MoSeTe (#156), sheet, 1 layer thick
functional: rev-vdW-DF2
remark: doubtful
electron affinity: 4.39 eV

Ge2SeTe (#11), sheet, 1 layer thick
functional: PBE0@PBE
electron affinity: 3.21 eV

tungsten disulfide (#194), sheet, 1 layer thick
functional: LDA
electron affinity: 4.03 eV
experiment: WS2 (R3m): electron affinity = 3.62 eV (film, 1 layer, inverse photoemission with UPS)

GeSiO4 (C2221), (110) surface, 10.2 Å film
functional: vdW-DF2
electron affinity: 4.90 eV

Si3H, sheet, outermost H replaced by F
functional: r2SCAN
electron affinity: 5.82 eV

Cu2SnS3 (Cc), (010) surface, 16.9 Å film
functional: HSEsol
electron affinity: 4.67 eV

CaCd2As2 (P-3m1), (11-20) surface, 8.7 Å film
functional: PBEsol
electron affinity: 3.82 eV

Al2Ga4Se5S, sheet
functional: PW91
remark: doubtful
electron affinity: 3.70 eV

A-type yttria (0001), 5.8 Å thick layer
functional: LDA
electron affinity: 2.91 eV
experiment: Y2O3 (Ia-3): electron affinity = 1.84 eV

Sc2InN3 (P-3m1), (10-10) surface, 8.4 Å film
functional: rev-vdW-DF2
electron affinity: 3.78 eV

hexagonal gallium telluride, sheet, 1 layer thick
functional: PBE+D3(BJ)
electron affinity: 3.79 eV

HfZrSe4 (#12), sheet, 2-layer
functional: HSE06@PBE
electron affinity: 4.71 eV

karrooite (magnesium dititanate) (#63), (001)-oriented surface, 15.0 Å thick layer
functional: r2SCAN
electron affinity: 3.65 eV

SiSn (010) (#38), 16.9 Å thick hydrogen-passivated film
functional: PBEsol
electron affinity: 3.73 eV

chalcopyrite CuInSe2 (I-42d), (110) surface, 6.2 Å film
functional: PBE
electron affinity: 4.33 eV
experiment: CuInSe2 (I-42d): electron affinity = 4.58 eV

Re3S4Cl (P-1), sheet, 2 layers
functional: HSE06@PBE
electron affinity: 5.01 eV

rock-salt AgBr (Fm-3m), (001) surface, 8.8 Å film
functional: r2SCAN
electron affinity: 4.25 eV
experiment: AgBr (Fm-3m): electron affinity = 3.5 eV (p-type)

WSSe, sheet
functional: r2SCAN
remark: doubtful
electron affinity: 4.02 eV

hafnium germanate (001) (#88), 10.6 Å thick layer
functional: HSE06@PBE
electron affinity: 3.61 eV

molybdenum ditelluride, selenium atom occupying a tellurium lattice site in a sheet, 1/24 substitution
functional: HSE06@PBE
electron affinity: 3.29 eV

CdSiO3 (C2/m), (100) surface, 13.5 Å film
functional: LDA
electron affinity: 5.42 eV

Tl2O, sheet
functional: r2SCAN
electron affinity: 3.75 eV

GaAl3PAs3 (11-20) (#160), 8.0 Å thick layer
functional: PBE+D3(BJ)
electron affinity: 4.01 eV

KCl, (110) film, about 11 Å thick
functional: PBE0@PBE
electron affinity: 0.91 eV

scheelite-type sodium perrhenate (001), 5.8 Å thick layer
functional: HSE06@PBE
electron affinity: 3.80 eV

alpha-quartz silica (0001) (#154), 5.5 Å thick layer
functional: PBEsol
electron affinity: 4.74 eV
experiment: SiO2 (amorphous): electron affinity = 0.9 eV (300 K, approximate)

Pb2SSe (P4mm), (110) surface, 9.2 Å film
functional: PBE
electron affinity: 3.66 eV

ZrSeS2, sheet
functional: PBEsol
remark: doubtful
electron affinity: 4.85 eV

BaMg2Sb2 (10-11) (#164), 11.2 Å thick layer
functional: PBE
electron affinity: 3.80 eV

Mg2SnZnO4 (110) (#107), 10.9 Å thick layer
functional: PBEsol
electron affinity: 2.91 eV

BiSbSe2Te (R3m), sheet, 2 layers
functional: r²SCAN+D3(BJ)
remark: doubtful
electron affinity: 4.70 eV

indium nitride (110) (#216), 8.9 Å thick layer
functional: PBE
electron affinity: 4.74 eV
experiment: InN (P63mc): electron affinity = 5.8 eV (approximate)